DFT results

| formula | space group | system | theory | result | experiment |
|---|---|---|---|---|---|
| SnCd₆O₈ | Fm-3m, cubic | neutral O-site vacancy (V_O) | DFT-r2SCAN | neutral vacancy formation energy E_f for the highest-electronegativity element 2.61 eV; total magnetic moment difference (cell with one vacancy minus perfect cell) 0.00 Bohr magnetons | - |
| beta-SnB₄O₇ | - | - | a search for surface states (r2SCAN) | theoretical in-gap extent of unoccupied surface states below the bulk CBM 1.24 eV; theoretical in-gap extent of occupied surface states above the bulk VBM 0.00 eV; theoretical combined extension of occupied and unoccupied surface states into the gap 1.24 eV | - |
| CoMnAs | Pnma, orthorhombic | (101) surface | DFT-r2SCAN | electron work function 4.2 eV | - |
| Zr₂Sc₃Si₃ | P6₃/mcm, hexagonal | - | DFT-r2SCAN | average formation energy E_f for a vacancy set 2.36 eV | - |
| In₉Ni₄La₁₁ | Cmmm, orthorhombic | - | DFT-r2SCAN | average formation energy E_f for a vacancy set 1.09 eV | - |
| K₃NdP₂O₈ | P2₁/m, monoclinic | (10-2) surface | DFT-r2SCAN | surface formation energy 0.5 J m-2 | - |
| Al₅Ni₂Hf | I4/mmm, tetragonal | - | DFT-r2SCAN | atomic volume 14 Å3/atom | - |
| Mg₂₇PoSe₂₆ | Fm-3m, cubic | - | DFT-r2SCAN | E_form -1.4 eV per atom | - |
| α-GeS | - | (100) surface | band alignment in G0W0 (on r2SCAN's bands) | E_vac − E_VBM at the G0W0 level 5.58 eV; G0W0 electron affinity 3.72 eV; CBM energy above the H⁺/H₂ redox level at pH 7 (G₀W₀) 0.30 eV; hole driving force for water oxidation (G0W0, pH 7) 0.33 eV; limiting overpotential available for splitting neutral water at the most stable facet from one-shot GW 0.30 eV | GeS (Pnma): electron affinity 4.11 eV (photoemission ionisation energy minus band gap); GeS (orthorhombic (GeS-type, Pnma)): ionisation energy 5.7 eV (photoemission) |
| Sr8Ca15ScSb16 | Cm | - | HSEsol | atomic volume 35 Å3/atom | - |
| Heusler GaNbNi₂ | - | (110) surface | RPBE | ΔE_N (RPBE) -1.77 eV; ΔE_O (RPBE) -1.65 eV; DFT-RPBE ΔΔE_ads(N − O) -0.124 eV | - |
| In₃PtBa₂ | Cm, monoclinic | - | DFT-r2SCAN | atomic volume 31 Å3/atom | - |
| Zr5NbC6 | C2/m | - | DFT (LDA) | shear modulus μ 190 GPa; modulus of elasticity 459 GPa | - |
| TiGaBiSrO₆ | R3, rhombohedral | - | r2SCAN+U | net magnetic moment μ 0.0 μ_B/atom | - |
| HgMg₂Se₃ | Cmc2₁, orthorhombic | - | DFT-r2SCAN | atomic volume 27 Å3/atom | - |
| tetragonal SrHfO3 | I4/mcm | (110) surface | r2SCAN+rVV10 | surface formation energy 1.5 J m-2 | - |
| CuBiOSe | P4/nmm, tetragonal | - | the study of doping limits (r2SCAN+rVV10, against HSE06's band edges) | upper limit of the Fermi level under n-type doping, measured down from the CBM 0.53 eV | - |
| Ti₂Gd₂O₇ | Fd-3m, cubic | neutral O-site vacancy (V_O), O-rich | DFT-r2SCAN | defect formation energy 5.9 eV | - |
| BaPd2Sb2 | I4/mmm | (105) surface | r2SCAN+rVV10 | surface formation energy 0.8 J m-2 | - |
| CdHg₂Te₃ | Cc, monoclinic | S interstitial defect (Sᵢ) | r2SCAN+rVV10 | E_bind (single S interstitial) -0.89 eV; relaxation volume of one S interstitial 16.3 Å³; M_tot(host cell + one S atom) − M_tot(host cell) 0.00 Bohr magnetons | - |
| Ru2P | Pnma | - | DFT-r2SCAN | atomic volume 13 Å3/atom | volume 13.09 Å³/atom (diffraction) |
| W₂Ba₃O₉ | R-3c, rhombohedral | - | r2SCAN+rVV10 | shear modulus μ 34 GPa; modulus of elasticity 89 GPa | - |
| NbGe | Pnma, orthorhombic | - | DFT-r2SCAN | shear modulus μ 47 GPa; modulus of elasticity 129 GPa | - |
| Bi₂PbK₂ | C2/m, monoclinic | - | HSE06 with spin-orbit coupling | theoretical energy band gap 0.0 eV | - |